First-principles data

Compound & Symmetry & System & Theory & Remark & Bulk modulus K [GPa] & measured \\
\hline
intermetallic TiAgCuAl & P4mm, #99 & - & MACE-MPA-0 (machine-learned potential) & - & 121 & - \\
scandium indium nitride (ScInN2) & P3m1, #156 & -2% (0001) biaxial strain & PBEsol & - & 154 & - \\
epsilon-TiH2 & I4/mmm, #139 & - & PET-MAD-S 1.6 (machine-learned potential) & doubtful: it relaxed to a cell whose proportions differ from the given one's by over 8% & 116 & bulk modulus = 142 GPa (powder, synchrotron X-ray diffraction to 90 GPa) \\
indium scandium aluminum nitride (InScAl2N4) & R-3m, #166 & - & PBEsol & - & 224 & - \\